{"compound": "C4H4GaI3N2", "space_group": "P-1", "method": "r2SCAN+rVV10", "average volume per atom [Å^3/atom]": 19, "lab value": "volume = 19.56 Å³/atom (123 K, diffraction)"}
{"compound": "C5FeO5", "space_group": "C2/c", "system": "at 4.5 GPa", "method": "rMGGAC", "calculated E_gap [eV]": 3.7}
{"compound": "Ti4AuAsO2", "space_group": "P-6m2", "method": "DFT (PBEsol)", "formation energy [eV/atom]": -1.6}
{"compound": "ordered Ge0.5Si3.5C", "space_group": "Imm2", "system": "with the lattice vectors of SnSi7C2", "method": "HSE06 hybrid DFT", "DOS within ~0.2 eV of EF [states/eV per atom]": 0.183}
{"compound": "C12H14N4O2", "space_group": "P21/c", "system": "at 1.5 GPa", "method": "r2SCAN+D3(BJ)", "remark": "doubtful", "harmonic average of the effective mass of holes over crystal directions [m_e]": 6.166}
{"compound": "C2H4P4", "space_group": "Cc", "method": "HSE06+D3(BJ)", "effective mass of electrons [m_e]": 0.86}
{"compound": "AgAu7CuSn2", "space_group": "Cm", "method": "HSE06 hybrid DFT", "DOS within ~0.4 eV of EF [states/eV per atom]": 0.266}
{"compound": "ordered Cs0.4Na0.2Li0.4Br", "space_group": "P1", "method": "PET-OMAD-S+D3(BJ) (machine-learned potential)", "average volume per atom [Å^3/atom]": 30}
{"compound": "Y3Mn2In3", "space_group": "P-62m", "method": "SevenNet-l3i5 (machine-learned potential)", "remark": "doubtful: it relaxed to a cell whose proportions differ from the given one's by over 8%; without LO-TO splitting", "highest Γ-point phonon frequency [cm^-1]": 175}
{"compound": "Na2AuGaF6", "space_group": "C2/m", "system": "+1% biaxial strain in the (100) plane", "method": "HSE06 hybrid DFT", "calculated E_gap [eV]": 4.5}
{"compound": "AuCo4NiSn2", "space_group": "Amm2", "method": "DFT (PBEsol)", "average volume per atom [Å^3/atom]": 13}
{"compound": "C12H4F4Cl2O2", "space_group": "P-1", "system": "at 3 GPa", "method": "DFT-LDA", "average volume per atom [Å^3/atom]": 10}